Simulation summary

According to DFT-HSE06, SrGeO4H2 (I-42d) has a calculated minimum direct band gap of 6.24 eV.
At the DFT-HSE06 level, tetragonal HfSrO3 shows a calculated minimum direct band gap of 5.78 eV. In experiments on HfSrO3 (Pnma), the band gap is 6.1 eV (film, spectroscopic ellipsometry).
At the DFT-HSE06 level, Li2ThO3 (C2/c) shows a calculated minimum direct band gap of 5.15 eV.